Computed values

IrPtAl₂ (space group Cmme) by GGA-PBEsol => phonon-limited resistivity at 300 K 26.3 μΩ cm
Ti₂Mo₂Pt (space group I4/mmm) by r²SCAN => phonon-limited resistivity at 300 K 21.0 μΩ cm
Ta₂ZrMoP₄ (space group Pmm2), lattice fixed to that of Ta₂NbMoP₄ by r²SCAN (remark: doubtful) => phonon-limited resistivity at 300 K 40.4 μΩ cm
TaMoRu₃Ag₃ (space group P6̄m2), lattice fixed to that of TaMoRu₃Pt₃ by GGA-PBEsol => phonon-limited resistivity at 300 K 70.3 μΩ cm
YAu₅ (space group P6̄2m) by r²SCAN => phonon-limited resistivity at 300 K 32.2 μΩ cm
fluorite-type NiSi₂, (111) biaxial strain, ε = +3.6% by GGA-PBEsol => phonon-limited resistivity at 300 K 12.3 μΩ cm; vs observed: unstrained NiSi2 (Fm-3m): resistivity = 50 μΩ cm
MoRh (space group Cmmm) by GGA-PBEsol (remark: doubtful: it relaxed to a cell whose proportions differ from the given one's by over 8%) => phonon-limited resistivity at 300 K 6.2 μΩ cm
Li₇Zn (space group Fm3̄m) by GGA-PBEsol => phonon-limited resistivity at 300 K 18.2 μΩ cm
NbIr₃ (space group P6₃/mmc) by GGA-PBEsol => phonon-limited resistivity at 300 K 8.3 μΩ cm
TaZr₃Ga₂ (space group Fmm2) by r²SCAN => phonon-limited resistivity at 300 K 40.1 μΩ cm
ZrAuZn₂ (space group P4/mmm) by GGA-PBEsol => phonon-limited resistivity at 300 K 36.5 μΩ cm
Ca₄SnP (space group P4/mmm) by r²SCAN => phonon-limited resistivity at 300 K 44.3 μΩ cm
RhZnAl₄ (space group I4₁/amd) by GGA-PBEsol => phonon-limited resistivity at 300 K 10.1 μΩ cm
Ta2WMoC2 (space group Pm) by r²SCAN => phonon-limited resistivity at 300 K 15.4 μΩ cm
RhAlCu₆ (space group P4/mmm) by GGA-PBEsol => phonon-limited resistivity at 300 K 6.5 μΩ cm
MgScCu₂ (space group P4/mmm) by GGA-PBEsol => phonon-limited resistivity at 300 K 12.2 μΩ cm
ordered MoSi₀.₅Ge₀.₅ (space group Amm2) by r²SCAN => phonon-limited resistivity at 300 K 26.9 μΩ cm
VMoSi (space group Ima2), lattice fixed to that of TiMoSi by GGA-PBEsol => phonon-limited resistivity at 300 K 68.3 μΩ cm
β-LiAl, +2.25% (110) biaxial strain, out-of-plane dimension fixed by GGA-PBEsol => phonon-limited resistivity at 300 K 34.0 μΩ cm; vs observed: unstrained LiAl (Fd-3m): resistivity = 27 μΩ cm (295 K)
Ba₂YS₃ (space group P3̄m1) by r²SCAN => phonon-limited resistivity at 300 K 35.3 μΩ cm
PdPtSi₂ (space group Pmc2₁), lattice fixed to that of CoPtSi₂ by GGA-PBEsol => phonon-limited resistivity at 300 K 14.2 μΩ cm
Hf₂NbIn (space group P4/mmm) by GGA-PBEsol => phonon-limited resistivity at 300 K 38.1 μΩ cm
MoSiSb (space group I4mm) by GGA-PBEsol => phonon-limited resistivity at 300 K 18.7 μΩ cm
HfIrRhIn (space group I4̄m2) by r²SCAN => phonon-limited resistivity at 300 K 9.9 μΩ cm
HfZrO (space group P3m1), under +3.6% shear between [0001] and [11̄00] by GGA-PBEsol => phonon-limited resistivity at 300 K 25.2 μΩ cm
ordered Ge₀.₅Si₀.₅HfSb (space group P4̄m2), lattice fixed to that of GeNb₂SiSb₂ by r²SCAN => phonon-limited resistivity at 300 K 16.0 μΩ cm
rock-salt HfN, (111) biaxial strain, ε = +1% by GGA-PBEsol => phonon-limited resistivity at 300 K 11.7 μΩ cm; vs observed: unstrained HfN (Fm-3m): resistivity = 33 μΩ cm (295 K, handbook value)
Ti₃VC₂Sb₂ (space group P3m1) by r²SCAN => phonon-limited resistivity at 300 K 22.8 μΩ cm
Ti₄GaSnN₂ (space group P6̄m2) by GGA-PBEsol => phonon-limited resistivity at 300 K 24.4 μΩ cm
Ti4N2AsSb (space group P-6m2) by GGA-PBEsol => phonon-limited resistivity at 300 K 23.6 μΩ cm
TiRu3Al2 (space group Cmmm) by r²SCAN => phonon-limited resistivity at 300 K 13.0 μΩ cm
LaAlGe (space group P6/mmm), lattice fixed to that of LaGaGe by GGA-PBEsol => phonon-limited resistivity at 300 K 48.3 μΩ cm; vs observed: unstrained LaAlGe (body-centred tetragonal, LaPtSi type, I41md): resistivity = 68 μΩ cm (single crystal, 300 K)